Computed values

SevenNet-l3i5 (machine-learned potential) gives rock-salt SnS [Fm-3m] an isotropic shear modulus μ (Hill approximation) of 21.99 GPa, a Hill-averaged Young's modulus of 58.58 GPa, a C11 of 123.3 GPa, a C12 of 25.54 GPa, a C44 of 12.02 GPa and an isotropic Poisson ratio (VRH) of 0.332. Experimentally, SnS (Pnma) has a shear modulus of 23.11 GPa (polycrystal, 97% dense, ultrasonic speeds), a Young's modulus of 39.6 GPa (ultrasonic pulse echo) and a Poisson's ratio of 0.251 (polycrystal, 97% dense, ultrasonic longitudinal and transverse speeds).
PET-OMat-S (machine-learned potential) predicts that Al4SbPAs2 [Pm, #6] has an isotropic shear modulus μ (Hill approximation) of 35.69 GPa, a Hill-averaged Young's modulus of 90.21 GPa, an isotropic Poisson ratio (VRH) of 0.264, an estimated Vickers hardness (empirical correlation) of 5.389 GPa, a longitudinal sound speed in the polycrystalline material of 5.645 km/s and a speed of sound (shear waves, polycrystal) of 3.198 km/s.
MACE-MPA-0 (machine-learned potential) gives CrVP2 [Imm2] an isotropic shear modulus μ (Hill approximation) of 103.3 GPa, a Hill-averaged Young's modulus of 256.1 GPa, an isotropic Poisson ratio (VRH) of 0.239, a longitudinal sound speed in the polycrystalline material of 7.488 km/s, a speed of sound (shear waves, polycrystal) of 4.384 km/s and a Debye temperature from elastic wave velocities of 619.8 K.
PET-OMat-S (machine-learned potential) predicts that In2NiSn [P4/mmm, #123] has an isotropic shear modulus μ (Hill approximation) of 7.17 GPa, a Hill-averaged Young's modulus of 20.66 GPa, a C11 of 86.97 GPa, a C12 of 47.83 GPa, a C13 of 47.66 GPa and a C33 of 68.31 GPa.